Simulation summary

| Compound | Space group | expt. | Method | Static dielectric constant |
|---|---|---|---|---|
| barium zirconium selenide Ba4ZrSe6 | #167 | - | r2SCAN and r2SCAN+rVV10 | 17.0 |
| gamma-phosphorus(V) nitride | - | P3N5 (amorphous): static permittivity = 4.4 (film, 298 K, plasma-deposited, independent of frequency) | r2SCAN | 9.6 |
| Ta2Pt3S8 | Pbam | - | r2SCAN | 12.5 |
| ZrP2S6 | P42/m | - | r2SCAN | 8.8 |
| GeIn7IrO8 | #216 | - | r2SCAN | 16.5 |
| platinum tin selenide Pt2SnSe6 | #12 | - | r2SCAN and r2SCAN+rVV10 | 15.6 |
| Bi4Se3Te3 | #160 | - | r2SCAN and r2SCAN+rVV10 | 62.6 |
| lanthanum(III) molybdate | #15 | - | r2SCAN | 12.0 |
| LaRhO3 | Pnma | - | r2SCAN | 21.1 |
| yttrium niobium oxide Y6NbO12 | #148 | - | r2SCAN and PBEsol | 22.8 |
| magnesium tin oxide MgSn2O3 | #62 | - | r2SCAN | 16.0 |
| barium acetylide | #15 | - | r2SCAN | 9.9 |
| AgC2N2Na | #15 | - | r2SCAN | 4.7 |
| B3F12La | #176 | - | r2SCAN | 4.8 |
| barium copper indium fluoride BaCuInF7 | #15 | - | r2SCAN and HSE06 | 8.7 |
| α-NaFeO2-type BiKSe2 | - | - | r2SCAN and r2SCAN+rVV10 | 35.3 |
| barium aluminum borate difluoride | #190 | - | r2SCAN | 8.9 |
| AgS7SiSm3 | #173 | - | r2SCAN | 15.2 |
| AsCuO2 | #5 | - | r2SCAN | 8.1 |
| T′-samarium copper oxide | #139 | static permittivity = 19.5 (single crystal, in the basal plane, 300 K, infrared reflectance) | r2SCAN and HSE06 | 16.6 |
| GePtSe3 | #12 | - | r2SCAN and r2SCAN+rVV10 | 9.5 |
| szomolnokite (FeSO4·H2O) | C2/c | - | r2SCAN+U and HSE06 | 6.8 |
| CaSb4Te7 | P-3m1 | - | r2SCAN and r2SCAN+rVV10 | 95.4 |
| F2S3SnSr2 | #62 | - | r2SCAN | 10.3 |
| CsO5SeV | #4 | - | r2SCAN | 7.9 |
| NiO7P2 | #4 | - | r2SCAN+U | 10.4 |
| diiodine tetroxide | #14 | - | r2SCAN and r2SCAN+rVV10 | 17.1 |
| rubidium mercury palladium chloride Rb2Hg2PdCl8 | #12 | - | r2SCAN and r2SCAN+rVV10 | 7.7 |
| O6Sb2TiZn | #1 | - | r2SCAN | 27.4 |
| intermetallic HfFeIrAl | #216 | - | r2SCAN | 41.3 |
| iseite (Mn2Mo3O8) | - | - | r2SCAN+U and HSE06 | 13.3 |
| FOP | #4 | - | r2SCAN and r2SCAN+rVV10 | 4.4 |